[hybrid DFT (HSE06)] BaO6PbZr2 (Amm2): theoretical band gap = 5.04 eV
[DFT (PBE)] S2Se2SnV, ultrathin sheet, uniaxial ΔL/L0 = +0.75% along the in-plane direction orthogonal to a shortest lattice vector: theoretical band gap = 0.00 eV
[DFT-LDA] willemite-II silicon nitride, under an applied pressure of 2 GPa: theoretical smallest direct gap = 4.144 eV; vs experiment: Si3N4 (cubic spinel, Fd-3m) at ambient pressure: band gap = 4.8 eV (powder, soft X-ray absorption and emission spectroscopy)
[DFT-LDA] In (Fm-3m): density of states within about 0.2 eV of the Fermi level = 0.472 states/eV per atom, mean Fermi velocity = 13.68 10⁵ m/s
[PW91] KScNb2O6 (Amm2): theoretical band gap = 0.00 eV
[DFT-LDA] MoSeTe (P63mc): hole mass (harmonic mean over directions) = 1.052 m_e, shear modulus (Hill average) = 36.27 GPa, Young's modulus (Hill average) = 87.64 GPa, elastic constant C11 = 163.3 GPa, elastic constant C12 = 39.92 GPa
[rSCAN] GeW (P-6m2): density of states within about 0.2 eV of the Fermi level = 0.279 states/eV per atom, mean Fermi velocity = 5.078 10⁵ m/s
[DFT (PBE)] LuNbO4 (Cmmm): hole mass (harmonic mean over directions) = 3.674 m_e
[DFT (PBEsol)] Al2AsP (P3m1): shear modulus (Hill average) = 40.89 GPa, Young's modulus (Hill average) = 104.7 GPa, elastic constant C11 = 139.7 GPa, elastic constant C12 = 55.61 GPa, elastic constant C13 = 40.76 GPa
[SevenNet-0 (machine-learned potential)] CoPd6Si (P4/mmm): formation energy = -0.17 eV per atom
[rev-vdW-DF2] hexagonal boron nitride: volume = 8.9 Å³ per atom; vs experiment: volume = 9.04 Å³/atom (diffraction)
[PBE+D3(BJ)] scandium chloride (R-3), +4.5% biaxial (0001) strain at constant perpendicular cell length: hole mass (harmonic mean over directions) = 1.460 m_e, energy relative to the unstrained cell = 17.78 meV/atom, mean in-plane stress, positive in tension = 2.274 GPa